We ran LDA on Ge8SSe3Te4 in Pm, #6 and found that its computed largest gap near E_F is 0.628 eV and its computed HOMO-LUMO gap is 0.628 eV.
When a HfTiCu3(1 0 0) slab in P4/nmm, #129 (9.5 Å film) is calculated with PBEsol, the D(E) averaged from about 0.2 eV below to about 0.2 eV above E_F is 0.711 states/eV per atom.
We ran HSE06 on silicon-site antimony in monoclinic Cu2SiS3 (1 in 6) and found that its substitutional energy is 2.5 eV.
We ran HSE06 on the (100) surface of KLiMgO2 in C2/m (9.3 Å film) and found that its computed band gap is 4.0 eV.
We ran HSE06 on Rb3LaCl6 in R-3, #148 and found that its computed largest gap near E_F is 6.632 eV and its computed HOMO-LUMO gap is 6.632 eV.
We ran r2SCAN on HfTiNb2Co2Si4 in Cm, #8 and found that its ΔE_f is -0.7 eV atom⁻¹.
We ran PBEsol on TiCo5Al4 in P4/mmm, #123 and found that its D(E) averaged from about 0.2 eV below to about 0.2 eV above E_F is 0.578 states/eV per atom, its spin polarization near the Fermi level is 11.43 %, its Hill shear modulus is 96.17 GPa, its polycrystalline Young's modulus (Hill) is 247.3 GPa, its elastic stiffness constant C11 is 260.7 GPa and its elastic stiffness constant C12 is 174.2 GPa.
We ran r2SCAN on Pt5PdZn4 in P4/mmm and found that its ΔE_f is -0.5 eV atom⁻¹.
We ran MACE-MPA-0 (machine-learned potential) on Ga4TaNb3O16 in C2 and found that its Hill shear modulus is 67.18 GPa, its polycrystalline Young's modulus (Hill) is 179.0 GPa, its maximum zone-centre phonon frequency ω_max of the modelled cell is 782.8 cm⁻¹, its alloy formation enthalpy from the P2/c parent compounds GaTaO4 and GaNbO4 is -0.759 meV/atom, its Poisson's ratio (Hill) is 0.332 and its polycrystalline P-wave velocity is 6.562 km s⁻¹.
When a Zr3C(11-20) slab in R-3m, #166 (6.5 Å film) is calculated with LDA, the D(E) averaged from about 0.2 eV below to about 0.2 eV above E_F is 1.196 states/eV per atom.
We ran r2SCAN+D3(BJ)-ATM on the neutral silver vacancy in KAgCl3 in C2/c, #15 (30-atom cell) (remark: doubtful) and found that its net spin magnetic moment per cell is 1 μ_B and its largest atomic spin magnetic moment is 0.163 μ_B.
We ran BEEF-vdW on a Zr6C2N(1 0 1) slab in P4_2/mnm, #136 (9.5 Å film) and found that its D(E) averaged from about 0.2 eV below to about 0.2 eV above E_F is 0.776 states/eV per atom.
When manganese-site cadmium in MnAuSe4 in P2/m, #10 (12.5% Cd) is calculated with r2SCAN, the D(E) averaged from about 0.4 eV below to about 0.4 eV above E_F is 0.356 states/eV per atom, the spin polarization near the Fermi level is -15.25 %, the net spin magnetic moment per cell is 18.16 μ_B and the largest atomic spin magnetic moment is 3.111 μ_B.
We ran r2SCAN+SOC on a V4NiGa(0 1 0) slab in Cmmm, #65 (12.4 Å film) and found that its workfunction is 5.2 eV.
When ScZr2Fe in Pnma, #62 is calculated with r2SCAN, the a-axis length is 6.312 Å, the cell parameter along the b axis is 8.907 Å and the unit-cell edge length c is 5.720 Å.
We ran SOGGA11 on oxygen-site nitrogen (site 2 of 3) in Sr2Sb2O7 in Imma, #74 (1 in 28) (remark: doubtful) and found that its computed largest gap near E_F is 0.996 eV. Measurements on undoped Sr2Sb2O7 (orthorhombic, Imma) find a band gap of 4.3 eV (powder, UV-vis diffuse reflectance).
When a neutral Nb vacancy (site 6 of 6) in TaNb14Ir in Cmmm (32-atom cell) is calculated with r2SCAN, the D(E) averaged from about 0.4 eV below to about 0.4 eV above E_F is 1.109 states/eV per atom.
When neutral antisite tantalum on the iridium sublattice (site 1 of 2) in TaWIr6 in P4/mmm, #123 (32-atom cell) is calculated with r2SCAN+SOC, the D(E) averaged from about 0.4 eV below to about 0.4 eV above E_F is 0.440 states/eV per atom.
When a W3MoCr2(1 0 1) slab in P4/mmm, #123 (11.6 Å film) is calculated with LDA, the workfunction is 4.4 eV.
When a neutral C vacancy (site 2 of 3) in Si6C5Ge in C222 (72-atom cell, from the pure elements) is calculated with r2SCAN+SOC (remark: doubtful: it includes the strain energy of another functional's geometry), the defect formation enthalpy ΔH_f is 2.8 eV.
We ran optPBE-vdW on a ScHfRhZn(1 1 0) slab in P4mm, #99 (4.6 Å film) (remark: doubtful: it includes the strain energy of another functional's geometry) and found that its γ_surf is 1.5 J m-2.
When Ga substituting for Pt (site 1 of 3) in Pt3Ni2CuAl9 in P3m1 (1 in 9) is calculated with r2SCAN+rVV10+SOC (remark: doubtful: it includes the strain energy of another functional's geometry), the substitutional energy is 2.8 eV.
We ran r2SCAN on rhodium-site iron in CaRh4P3 in P4/mmm, #123 (1 in 16) and found that its a-axis length is 3.949 Å, its unit-cell edge length c is 7.627 Å, its mean distance between the dopant and its 4 nearest neighbours is 2.263 Å and its atomic volume change ΔΩ/Ω_0 is -0.628 %.
We ran HSE06 on Ru3PtAl4 in R-3m, #166 and found that its computed band gap is 0.0 eV.
We ran HSE06 on a Li3CeSb2(10-10) slab in P-3m1, #164 (15.7 Å film) and found that its ionisation energy is 4.1 eV.
When an Al4Si(1 0 1) slab in I4/m, #87 (13.5 Å film) is calculated with TM, the computed band gap is 0.0 eV.
When an AuInSn(1 1 0) slab in F-43m, #216 (11.7 Å film) is calculated with r2SCAN+SOC (remark: doubtful: it includes the strain energy of another functional's geometry), the γ_surf is 0.6 J m-2.
When tungsten-site molybdenum in Nb6WRh in Pm-3, #200 (1 in 4) is calculated with HISS, the D(E) averaged from about 0.4 eV below to about 0.4 eV above E_F is 0.682 states/eV per atom.
We ran MS-PBEl on V12MnAl3 in Pmmm and found that its D(E) averaged from about 0.4 eV below to about 0.4 eV above E_F is 1.109 states/eV per atom.
We ran HSE06 on tantalum-site tin in TaSi2 in P3_112, #151 (1 in 9) and found that its substitutional energy is 5.8 eV.
We ran MACE-MPA-0 (machine-learned potential) on palladium-site nickel in MgPd2Au5 in Pbam, #55 (1 in 8) and found that its substitutional energy is 0.8 eV.
We ran HSE06 on a film, in (11-20) orientation, of PbTe (about 11 Å thick, with Ge for the outermost Pb) and found that its computed band gap is 0.4 eV.